Computed values

formula  space group  system  method  result  experiment
triclinic TlTa$_4$Sb$_{11}$O$_{32}$  No. 1  -  r2SCAN  E$_{form}$ -1.91 eV atom⁻¹  -
Rb2Cl  P-3m1  (0001) surface  r²SCAN+rVV10  E$_{surf}$ 0.20 J m-2  -
cubic SnO  No. 198  -  r2SCAN  computed band-gap energy 2.48 eV  SnO (P4/nmm): band gap = 0.7 eV
cubic K$_6$O(SO$_4$)$_2$  No. 225  -  HSE06  computed band-gap energy 3.75 eV  -